{"formula": "Mo₂IrRh", "sg": "Pmm2, #25", "xc": "PBEsol", "cell length a [Å]": 2.735, "cell parameter along the b axis [Å]": 4.397, "cell length c [Å]": 4.786, "density [g/cc]": 14.05, "average nearest-neighbor distance ⟨dNN⟩ [Å]": 2.693}
{"formula": "stannite Cu₂HgSnTe₄", "case": "+1.5% biaxial strain in the (001) plane", "xc": "PBEsol", "energy difference ΔE with respect to the unstrained lattice [meV/atom]": 2.166, "mean in-plane stress (negative in compression) [GPa]": 0.783}
{"formula": "SrCaAuSb", "sg": "F4̄3m, #216", "xc": "RPA@r2SCAN", "ΔEf [eV per atom]": -0.97}
{"formula": "Hf₂VW", "sg": "Fm3̄m, #225", "xc": "PBEsol", "mean density of states in a window of roughly ±0.2 eV centred on EF [states/eV per atom]": 1.336, "mean Fermi speed [10⁵ m/s]": 3.681, "spin polarization ratio near the Fermi energy [%]": -6.10, "Voigt–Reuss–Hill shear modulus [GPa]": 46.35, "Hill-averaged Young's modulus [GPa]": 126.1, "stiffness matrix element C11 [GPa]": 202.8}
{"formula": "Mg₃Cd₂ZnO₆", "sg": "Amm2, #38", "xc": "rVV10", "electron effective mass m* [m₀]": 0.24}
{"formula": "PtSn", "sg": "P213", "case": "on the lattice of RhSn", "xc": "HISS", "theoretical E_gap [eV]": 0.00, "expt.": "unstrained PtSn (B8_1, P63/mmc): band gap 0 eV (a metal, no gap)"}
{"formula": "CaMg₅N₄", "sg": "C2, #5", "xc": "PBEsol", "remark": "doubtful", "static εr": 15.0}
{"formula": "Ge₂AsP", "sg": "I4₁md, #109", "xc": "HISS", "V/N [Å^3/atom]": 18.7}
{"formula": "Ba3Sr3SSe3Te2", "sg": "Cm", "xc": "PET-OMAD-S+D3(BJ) (machine-learned potential)", "ΔEf [eV per atom]": -1.99}
{"formula": "VSnS₃Se", "sg": "Pm, #6", "xc": "HISS", "maximum local spin moment [μ_B]": 1.737}
{"formula": "CsNaMg₂P₂", "sg": "P4mm, #99", "xc": "PBEsol", "remark": "doubtful", "average high-frequency dielectric constant": 6.700, "polarization-averaged long-wavelength refractive index": 2.588}
{"formula": "ScClI₂", "sg": "C2/m, #12", "xc": "HSE06+D3", "theoretical E_gap [eV]": 3.27}
{"formula": "HfZr₂Ti₃N₆", "sg": "C2/m, #12", "xc": "r2SCAN", "V/N [Å^3/atom]": 10.7}
{"formula": "HgZn3S3Se", "sg": "R3m", "xc": "PET-OMAD-S (machine-learned potential)", "ΔEf [eV per atom]": -0.62}
{"formula": "TaWMo2C4", "sg": "P3m1", "xc": "HSE06", "theoretical E_gap [eV]": 0.00}
{"formula": "BaCa2S3", "sg": "Immm", "xc": "PBEsol", "lowest zone-centre optic mode frequency (negative when imaginary) [1/cm]": -64.06, "average high-frequency dielectric constant": 5.020, "polarization-averaged long-wavelength refractive index": 2.241}
{"formula": "SrHOBr", "sg": "P6₃mc, #186", "xc": "r2SCAN", "density [g/cc]": 3.801, "average nearest-neighbor distance ⟨dNN⟩ [Å]": 1.840, "cell length a [Å]": 4.194, "cell length c [Å]": 10.59, "⟨dNN⟩ (Br site, 13-fold coordination) [Å]": 3.313}
{"formula": "NbAl₂", "sg": "Cmmm, #65", "xc": "PBEsol", "V/N [Å^3/atom]": 15.9}
{"formula": "Ta₃C₂S", "sg": "P6₃/mmc, #194", "case": "on the lattice of Ta3B2S", "xc": "PBEsol", "mean density of states in a window of roughly ±0.4 eV centred on EF [states/eV per atom]": 0.450}
{"formula": "CsAuC₂", "sg": "P4/mmm, #123", "xc": "PET-OMat-S (machine-learned potential)", "remark": "without LO-TO splitting", "highest Γ-point phonon frequency [1/cm]": 1959, "expt.": "highest zone-centre phonon 1993 cm⁻¹ (powder, Raman)"}
{"formula": "Ba₂GeTe₄", "sg": "P2₁/m, #11", "xc": "PBEsol+D3(BJ)", "remark": "doubtful", "electron effective mass m* [m₀]": 0.62}
{"formula": "GaAlB2N4", "sg": "Amm2", "xc": "LDA", "electron effective mass m* [m₀]": 0.48}
{"formula": "TiTa3Si2", "sg": "Fmm2", "case": "+1.5% biaxial strain in the (001) plane, other dimensions held", "xc": "HSE06", "remark": "without LO-TO splitting", "highest Γ-point phonon frequency [1/cm]": 414}
{"formula": "NaLuPoTe", "sg": "R3m, #160", "case": "1 + 1 superlattice", "xc": "PET-MAD-S 1.6 (machine-learned potential)", "bulk modulus B0 [GPa]": 31}
{"formula": "RbYTe₂", "sg": "P6₃/mmc, #194", "xc": "PBEsol", "lowest zone-centre optic mode frequency (negative when imaginary) [1/cm]": 29.93, "κl,avg (300 K) [W m⁻¹ K⁻¹]": 2.293, "in-plane (⊥ c) lattice thermal conductivity at 300 K [W m⁻¹ K⁻¹]": 2.623, "κL,c(300 K) [W m⁻¹ K⁻¹]": 1.634, "average κL at 300 K (isotopically pure) [W m⁻¹ K⁻¹]": 2.316}
{"formula": "Be5Cu", "sg": "F-43m", "xc": "r2SCAN", "V/N [Å^3/atom]": 8.5}
{"formula": "Ca₃Ag₂", "sg": "P3̄m1, #164", "xc": "PBEsol", "V/N [Å^3/atom]": 28.7}
{"formula": "CeSeH", "sg": "P6₃/mmc, #194", "xc": "HSE06", "remark": "doubtful", "theoretical E_gap [eV]": 1.67}
{"formula": "Ga₂Al₂As₃Sb", "sg": "R3m, #160", "xc": "PET-OMAD-S (machine-learned potential)", "remark": "without LO-TO splitting", "highest Γ-point phonon frequency [1/cm]": 354}
{"formula": "SnGe", "sg": "P3̄m1, #164", "case": "at 1 GPa", "xc": "MACE-MPA-0 (machine-learned potential)", "lowest zone-centre optic mode frequency (negative when imaginary) [1/cm]": 46.57}
{"formula": "Mg2ScPd3", "sg": "P4/mmm", "case": "-1.5% uniaxial strain along [110]", "xc": "r2SCAN", "lowest zone-centre optic mode frequency (negative when imaginary) [1/cm]": 84.35}
{"formula": "MgCdHg2Se4", "sg": "Pm", "case": "on the lattice of MgCdHg2S4", "xc": "DD-r2SCANH+SOC", "remark": "doubtful: a control may not isolate what it is meant to, or may not be quite as described", "theoretical E_gap [eV]": 1.69}